DFT results

Compound & Space group & System & Functional & Remark & Result & lab value \\
\hline
zinc oxide & - & - & PBE0 & without LO-TO splitting & highest zone-center phonon frequency 552 cm⁻¹ & highest zone-centre phonon 552 cm⁻¹ (the silent B1 mode, at 10 K, by inelastic neutron scattering, on a single crystal) \\
wakefieldite (yttrium orthovanadate) & - & single point on the r2SCAN geometry & DD-r²SCANH with spin-orbit coupling & - & theoretical least direct gap 5.56 eV & band gap 3.5 eV (host of activated phosphor) \\
cobalt diphosphide & P2₁/c, no. 14 & single point on the r2SCAN geometry & HISS & - & theoretical least direct gap 0.79 eV & band gap 0.34 eV (powder, temperature dependence of resistivity) \\
lanthanum nickel carbide & Amm2, no. 38 & - & r²SCANh & - & formation energy -0.35 eV per atom & - \\
K2Si4O9 & P63/m & - & vdW-DF-cx & - & volume 12.1 Å³ per atom & volume 12.00 Å³/atom (diffraction) \\
Ni3Ti-type Pd₃Ti & - & - & HSE06+D3 & - & volume 14.0 Å³ per atom & Pd3Ti (Pm-3m): volume 13.94 Å³/atom (diffraction) \\
helvite (Mn₄Be₃Si₃O₁₂S) & - & - & r²SCANh & - & formation energy -2.68 eV per atom & - \\
BiMn2O5 & Pbam & - & BLYP & - & static dielectric constant 32.8 & - \\
Zn₂CaN₂ & P3̄m1, no. 164 & single point on the r2SCAN geometry & r²SCAN with independent particles and HSE06's gap, where absorption reaches 1 per μm & - & theoretical optical gap 1.93 eV & band gap 1.98 eV (trigonal, isostructural to CaMg2N2, ceramic, 10 K, photoluminescence) \\
orthorhombic perovskite sodium magnesium fluoride & - & - & r2SCAN meta-GGA & - & bulk modulus 78 GPa & bulk modulus 75.7 GPa (perovskite, 298 K, adiabatic, Voigt-Reuss-Hill average) \\
beta-MnS & F-43m & - & vdW-DF3-opt2 & without LO-TO splitting & highest zone-center phonon frequency 299 cm⁻¹ & MnS (rock salt, Fm-3m): highest zone-centre phonon 185 cm⁻¹ (infrared reflectance) \\
α-beryllium bromide & - & - & r²SCANh & - & theoretical band gap 6.62 eV & - \\
FePb₄Sb₆S₁₄ & P2₁/c, no. 14 & - & vdW-DF3-opt2 & - & formation energy -0.40 eV per atom & - \\
C14 Mn₂Hf & - & - & MS2 & - & spin moment of Hf 0.07 μB; spin moment of Mn 1.98 μB & - \\
calcite-type vanadium borate & - & - & optB88-vdW & - & formation energy -2.57 eV per atom & - \\
HgCl & I4/mmm & - & PBE+D3 & the highest polar mode's & TO phonon at Γ 222 cm⁻¹ & - \\